How well do first-principles methods describe Th3P4-type Th3Sb4?

Volume. Calculations give 30.28 Å³/atom with r2SCAN, 29.06 Å³/atom with HSEsol, 29.88 Å³/atom with r2SCAN+rVV10, 30.12 Å³/atom with r2SCANh and 29.74 Å³/atom with HSE06. Experiment gives 29.51 Å³/atom (diffraction).

Lattice thermal conductivity at 300 K. Calculations give 3.2 W/(m K) with r2SCAN+rVV10 and 2.78 W/(m K) with Boltzmann equation in r2SCAN. In the lab it is 7.48 W/(m K) (thermal conductivity).

Lattice constant a. Calculations give 9.463 Å with r2SCAN. Experiment gives 9.353 Å (body-centred cubic), 9.37 Å (Th3P4 type), 9.372 Å (Th3P4 type (D7_3), X-ray diffraction) and 9.366 Å.